* YAgS2 in P2/m: r²SCAN calculated smallest direct gap 2.400 eV
* CsCu2BiCl6 in R-3, at 1.5 GPa: HSE calculated smallest direct gap 3.678 eV
* c-boron nitride: r²SCAN calculated smallest direct gap 9.587 eV; vs observed: BN (hexagonal (layered), P63/mmc): smallest direct gap 6.42 eV (film, 300 K, photocurrent excitation spectroscopy)
* zinc oxide (ZnO) in I4/m: B3LYP calculated smallest direct gap 3.020 eV; vs observed: ZnO (wurtzite, P63mc): band gap 3.2 eV
* SrB2PtO6 in R-3, at p = 8 GPa: HSE calculated smallest direct gap 4.370 eV
* Y2Si2S7 in C2/m: HSE calculated smallest direct gap 2.957 eV
* ordered ZnSe0.125Te0.875 in P-42m: GGA-PBEsol calculated smallest direct gap 1.151 eV
* Ba3Ti2SnO9 in P-3m1: GGA-PBEsol calculated smallest direct gap 2.651 eV
* Ca4H6BrCl in C2/m: HSE calculated smallest direct gap 2.779 eV
* vacancy-ordered double perovskite Rb2SnBr6 in Fm-3m: GGA-PBEsol calculated smallest direct gap 1.118 eV
* SrAg2S2 in I4/mmm: HSE calculated smallest direct gap 1.710 eV
* YCuS2 in P2/m: GGA-PBEsol calculated smallest direct gap 1.253 eV
* half-Heusler NbRuSb in F-43m: HSE calculated smallest direct gap 2.348 eV
* Cd4SSe2Te in R3m, under biaxial strain of -2% in the (10-10) plane: HISS calculated smallest direct gap 1.140 eV, total energy per atom referenced to zero strain 5.752 meV per atom, ⟨σ∥⟩ (tension positive) -1.587 GPa
* In3Al2AsSb4 in R3m: HSE calculated smallest direct gap 0.267 eV
* wurtzite AlN in P63mc: PBE0 calculated smallest direct gap 6.507 eV; vs observed: band gap 6.2 eV (2H, direct)
* PdP2O6 in Pmna: HSE calculated smallest direct gap 4.077 eV
* Cu2MgCl4 in P-42m: MS-B86bl calculated smallest direct gap 1.919 eV
* Cs3Ag2AuCl6 in C2/m: DFT-LDA calculated smallest direct gap 3.441 eV
* half-Heusler ZrIrSb, under biaxial strain of -2.4% in the (001) plane: mBJ calculated smallest direct gap 2.038 eV; vs observed: unstrained ZrIrSb (F-43m): smallest direct gap 1.9 eV (powder, diffuse reflectance)
* CdHgZn2S4 in Cm: HSE calculated smallest direct gap 1.996 eV
* BaSrCa2P2O in I4mm, uniaxially strained by +1% along [001], zero transverse strain: HISS calculated smallest direct gap 1.797 eV, total energy per atom referenced to zero strain 0.717 meV per atom, σ (uniaxial, tension positive) 0.916 GPa
* 2H-YCuO2, under biaxial strain of -1% in the (0001) plane: AM05 calculated smallest direct gap 2.730 eV
* IrSnTe in P21/c, under biaxial strain of -4.5% in the (001) plane, other dimensions fixed: GAM (remark: doubtful: the gap is so narrow that the bands may be crossed or inverted) calculated smallest direct gap 0.566 eV